{"formula": "chalcopyrite GaAgS2", "sg": "I-42d, No. 122", "lab value": "volume 21.15 Å³/atom (diffraction)", "xc": "r²SCANh", "mean atomic volume [Å3/atom]": 21.5}
{"formula": "Al4YN5", "sg": "P2_1, No. 4", "xc": "r2SCAN", "mean atomic volume [Å3/atom]": 11.6}
{"formula": "TaSnGaS5", "sg": "P3m1, No. 156", "xc": "r²SCAN+rVV10", "mean atomic volume [Å3/atom]": 21.4}
{"formula": "CrBaAs", "sg": "P4/nmm, No. 129", "xc": "r²SCAN+rVV10", "mean atomic volume [Å3/atom]": 25.5}
{"formula": "C4Sb", "sg": "C2/m", "xc": "r²SCAN+rVV10", "mean atomic volume [Å3/atom]": 15.4}
{"formula": "In4Ca2Ba4NOF25", "sg": "Pm, No. 6", "xc": "r2SCAN", "mean atomic volume [Å3/atom]": 13.7}
{"formula": "BiMoO3", "sg": "R3c", "xc": "r²SCAN+rVV10", "mean atomic volume [Å3/atom]": 12.9}
{"formula": "VAg2As2", "sg": "C2/m", "xc": "r²SCAN+rVV10", "mean atomic volume [Å3/atom]": 17.2}
{"formula": "Sn2Cu3O5", "sg": "P4/nmm, No. 129", "xc": "r²SCAN+rVV10", "mean atomic volume [Å3/atom]": 12.8}
{"formula": "CaPt3P2F2", "sg": "C2/m", "case": "no spin", "xc": "r2SCAN", "mean atomic volume [Å3/atom]": 15.3}
{"formula": "Li3Mn2Ga2Te7", "sg": "C2", "xc": "r2SCAN", "mean atomic volume [Å3/atom]": 30.4}
{"formula": "V8Fe13O32", "sg": "C2/m, No. 12", "xc": "r2SCAN", "mean atomic volume [Å3/atom]": 10.8}
{"formula": "Sc2Ge5", "sg": "Cmmm, No. 65", "xc": "r2SCAN", "mean atomic volume [Å3/atom]": 18.2}
{"formula": "TiAlYSrO6", "sg": "P4_2/n, No. 86", "xc": "r2SCAN", "mean atomic volume [Å3/atom]": 11.0}
{"formula": "TiNbAsSe", "sg": "Pmc21", "xc": "PBEsol", "mean atomic volume [Å3/atom]": 17.2}
{"formula": "MoNiCuO5", "sg": "C2/c, No. 15", "xc": "r2SCAN", "mean atomic volume [Å3/atom]": 12.1}
{"formula": "Ir2TiBa4O12", "sg": "R-3m, No. 166", "xc": "r2SCAN", "mean atomic volume [Å3/atom]": 13.6}
{"formula": "TiPd6KS8", "sg": "Pm-3, No. 200", "xc": "r2SCAN", "mean atomic volume [Å3/atom]": 18.2}
{"formula": "ScAs3Se6", "sg": "R-3m, No. 166", "xc": "r²SCAN+rVV10", "mean atomic volume [Å3/atom]": 22.6}
{"formula": "TaSc2FeS6", "sg": "P2_1/m, No. 11", "xc": "r²SCAN+rVV10", "mean atomic volume [Å3/atom]": 19.6}
{"formula": "Co2BaO3", "sg": "Cmc2_1, No. 36", "xc": "r²SCAN+U", "mean atomic volume [Å3/atom]": 15.0}
{"formula": "TiPb3O4", "sg": "P4_2/mbc, No. 135", "xc": "r²SCAN+U+rVV10", "mean atomic volume [Å3/atom]": 18.2}
{"formula": "NbOF", "sg": "R-3, No. 148", "xc": "r2SCAN", "mean atomic volume [Å3/atom]": 14.1}
{"formula": "NaIn3Al4Se8", "sg": "P1", "xc": "r²SCAN+rVV10", "mean atomic volume [Å3/atom]": 25.2}